Sr2Si (Pnma): theory against experiment

Volume
- measured: 33.35 Å³/atom (diffraction)
- calculated, DFT-PBEsol: 32.08 Å³/atom
- calculated, SevenNet-0+D3(BJ) (machine-learned potential): 32.03 Å³/atom
- calculated, DFT (LDA): 30.84 Å³/atom
- calculated, PET-OMAD-S (machine-learned potential): 31.92 Å³/atom
- calculated, SevenNet-l3i5 (machine-learned potential): 33.82 Å³/atom
- calculated, HSE06+D3: 31.15 Å³/atom

Formation energy
- measured: -119.1 kJ/mol, or -0.4115 eV/atom (formation enthalpy, powder, 298 K, Knudsen effusion mass spectrometry and weight loss)
- calculated, PET-OMAD-S (machine-learned potential): -0.399 eV/atom
- calculated, DFT-PBEsol: -0.393 eV/atom
- calculated, HSE06+D3: -0.484 eV/atom